First-principles data

Task: estimate the PET-MAD-S 1.6 (machine-learned potential) result for TlZnRhI6 (space group P312) (on the lattice of TlCdRhI6).
Answer: lowest optical-branch frequency at the BZ center (negative for an imaginary mode) 20.23 cm-1

Task: estimate the GGA-PBEsol result for Cs2BaSrAsSb (space group Pmm2).
Answer: maximum zone-centre phonon frequency ω_max of the modelled cell 135.9 cm-1 and mixing enthalpy with respect to P4mm Cs2Sr2AsSb and P4mm Cs2Ba2AsSb 8.294 meV/atom

Task: estimate the LDA result for rhombohedral Al5As4In2P3 (space group R3m).
Answer: formation energy -0.4 eV per atom

Task: estimate the r2SCAN-L result for tetragonal CoGe2IrLu (space group I-4m2) (on the lattice of LaCoIrGe2).
Answer: calculated electronic band gap 0.0 eV

Q: What does HSE give for cubic AlMnPtRh (space group F-43m)?
A: The lowest optical-branch frequency at the BZ center (negative for an imaginary mode) is 161.0 cm-1.

Task: estimate the LDA result for cubic MoPdTa2 (space group Fm-3m) (remark: without LO-TO splitting).
Answer: maximum zone-center phonon frequency (no LO-TO splitting) 215 cm-1

Task: estimate the r²SCAN result for monoclinic Ga2O3 (-1.6% uniaxial strain along [100]).
Answer: volume 11 Å³ per atom
In experiments on unstrained Ga2O3 (C2/m), the volume is 10.44 Å³/atom (273 K, diffraction).

Q: What does r²SCAN give for monoclinic P2Pd (space group C2/c)?
A: The formation energy is -0.5 eV per atom.

Task: estimate the CHGNet 0.3.0 (machine-learned potential) result for orthorhombic AlO4VZn (space group Imma).
Answer: Hill-averaged shear modulus GH 42.89 GPa, isotropic Young's modulus in the Voigt–Reuss–Hill (VRH) scheme 116.9 GPa, Voigt-Reuss-Hill Poisson ratio ν_VRH 0.362, polycrystalline longitudinal elastic wave velocity vl 6.518 km/s, speed of sound (shear waves, polycrystal) 3.027 km/s and Debye temperature ΘD from the average sound velocity 463.4 K

Task: estimate the LDA result for Fe5Ga (space group Cmmm) (+1.6% biaxial strain in the (001) plane, other dimensions held).
Answer: N(E) within ~0.2 eV of EF 0.929 states/eV per atom, spin polarisation near the Fermi level -21.81 % and highest spin magnetic moment among all atomic sites 2.384 μB

Task: estimate the HISS result for tetragonal Co2GeSi2W (space group P4mm).
Answer: calculated electronic band gap 0.0 eV

Task: estimate the r²SCAN result for tetragonal Al3MoSc4 (space group I4/mmm).
Answer: volume 19 Å³ per atom

Task: estimate the Stillinger-Weber (force field) result for rhombohedral ordered Cd0.4Zn0.6S0.4Se0.6 (space group R3m) (+1% biaxial strain in the (11-20) plane) (remark: without LO-TO splitting).
Answer: maximum zone-center phonon frequency (no LO-TO splitting) 423 cm-1

Q: What does rSCAN give for orthorhombic Nb2Si6W (space group C222) (on the lattice of V2WSi6)?
A: The N(E) within ~0.2 eV of EF is 0.283 states/eV per atom.

Task: estimate the r²SCAN result for orthorhombic Hg2MgSSe2 (space group Immm).
Answer: N(E) within ~0.2 eV of EF 0.261 states/eV per atom

Q: What does MS0 give for ScVO4 (space group Cmcm)?
A: The formation energy is -3.1 eV per atom.

Task: estimate the r2SCAN+D4+SOC result for GaSb4As5 (space group Cm).
Answer: calculated minimum direct band gap 1.199 eV

Q: What does r²SCAN give for rhombohedral GaIn2Lu2N5 (space group R-3m)?
A: The static dielectric constant ε0 is 44.

Q: What does HSE03 give for Rb2BaPtO4 (space group I-4m2) (on the lattice of K2BaPtO4) (remark: doubtful)?
A: The calculated minimum direct band gap is 0.411 eV.

Task: estimate the r2SCAN+D3(BJ)-ATM result for tetragonal PdRh2Zn3 (space group P4/mmm) (+1% biaxial strain in the (100) plane, other dimensions held).
Answer: N(E) within ~0.2 eV of EF 0.373 states/eV per atom, strain-induced change in total energy 3.274 meV/atom and average in-plane stress (tensile positive) 3.860 GPa

Task: estimate the PET-MAD-S 1.6 (machine-learned potential) result for trigonal Mg2SSe2Zn (space group P3m1).
Answer: formation energy -1.3 eV per atom

Task: estimate the r²SCAN result for trigonal BiGaHRb (space group P3m1).
Answer: lattice constant a 4.513 Å, unit-cell edge length c 6.310 Å, D_calc 5.449 g/cm³ and avg. NN distance rNN 2.199 Å

Q: What does optB86b-vdW give for tetragonal ordered Hf0.25Zr0.75TaN (space group I4mm)?
A: The N(E) within ~0.4 eV of EF is 0.450 states/eV per atom.

Q: What does HSE12 give for tetragonal Ag2AuO4TiTl (space group P-42m)?
A: The lowest optical-branch frequency at the BZ center (negative for an imaginary mode) is -108.0 cm-1.